{"formula": "Sc₃Se₂Te₂", "sg": "C2/m", "xc": "SevenNet-l3i5 (machine-learned potential)", "remark": "without LO-TO splitting", "top optical phonon [cm-1]": 220}
{"formula": "MgZnO₂", "sg": "P4/nmm", "case": "(001) biaxial strain, ε = -3%", "xc": "rSCAN", "calculated smallest direct gap [eV]": 3.871, "observed": "MgZnO2 (alloy, P63mc): band gap 4.5 eV (film)"}
{"formula": "RbNaTeCl₆", "sg": "P312", "xc": "r²SCAN+D3(BJ)", "remark": "without LO-TO splitting", "top optical phonon [cm-1]": 281}
{"formula": "Sn₇STe₆", "sg": "R3̄m", "xc": "LDA", "energy of formation [eV/atom]": -0.27}